Computed values

Ti₂V(PO₄)₃ (space group R3̄c) by r2SCAN+U (remark: the magnetic order is undecided) → highest magnetic moment on any atom 2.33 μB, net magnetization 0.11 T, min(E_non-FM) − EFM -11 meV per magnetic atom
AgCuCdSnS₄ (space group I4̄) by HSE06 hybrid DFT → enthalpy of formation -0.49 eV/atom
TiW₃N₄ (space group Pm3̄m) by r2SCAN meta-GGA → enthalpy of formation -0.28 eV/atom
epsilon-TiO by r2SCAN meta-GGA → volume 10.2 Å^3/atom [measured: TiO (Fm-3m): volume = 9.11 Å³/atom (diffraction)]
K₄ZnAs₂ (space group R3̄m) by HSE06+D3 → volume 34.2 Å^3/atom [measured: volume = 36.67 Å³/atom (293 K, diffraction)]
Hg4TeS3 (space group I-42m), start: HSE06 by G₀W₀@HSE06 with spin-orbit coupling → class margin from G₀W₀ quasiparticle energies 0.16 eV, signed inversion gap at the G0W0 level (negative when bands are inverted) 0.16 eV
Y6CoNi (space group Pmc21) by r2SCAN meta-GGA → calculated VBM–CBM gap 0.00 eV
Na₄Cu₃FeO₈ (space group C2/m) by r2SCAN+U → bulk elastic modulus 83 GPa
DyTaN₂ (space group Pnma) by r2SCAN meta-GGA → enthalpy of formation -1.67 eV/atom
baddeleyite-type ScOF by r2SCAN meta-GGA → theoretical density 3.87 g/cc, decomposition energy (negative if stable) -28 meV/atom, cohesion energy 6.66 eV/atom
LiZn₂F₅ (space group Cmcm) by phonons at Γ and the response to a field (r2SCAN) → static dielectric constant εs (AMSET input) 9.0, effective POP energy 46 meV
BaCdSe₂ (space group Pnma), (212)-oriented surface by r2SCAN+rVV10 → valence band maximum below the vacuum level 4.76 eV
Sn3O4 (space group P21/c) by r2SCAN, with a core hole → mean O 1s BE (with core hole) 529.17 eV, range of O 1s core-level binding energies across sites 0.05 eV
Sr(OH)₂ (space group Pnma) by AMSET (on r2SCAN's bands) → μn (photodiode) 33.5 cm² V⁻¹ s⁻¹, mobility μp of holes in the photodiode material 2.0 cm² V⁻¹ s⁻¹
InSn3 (space group I4/mmm) by r2SCAN meta-GGA → bulk elastic modulus 48 GPa
Sc2(CN2)3 (space group R-3c) by Boltzmann equation in the hybrid HSE06 → off-diagonal fraction κOD/κL at 300 K from phonon Boltzmann transport at the HSE06 level 9.55 %, ratio of maximum to minimum directional lattice thermal conductivity at 300 K from the Boltzmann transport equation with HSE06 1.48, κL along the lowest-κ direction at 300 K (HSE06, BTE) 4.91 W m-1 K-1, average fractional linewidth Γ/ω at T = 300 K from the HSE06 phonon BTE 2.09 %, orientationally averaged κph at T = 300 K from the BTE with HSE06 force constants 5.69 W m-1 K-1, HSE06 mean lattice thermal conductivity κ_lat at 300 K including boundary scattering in 20 nm grains 3 W m-1 K-1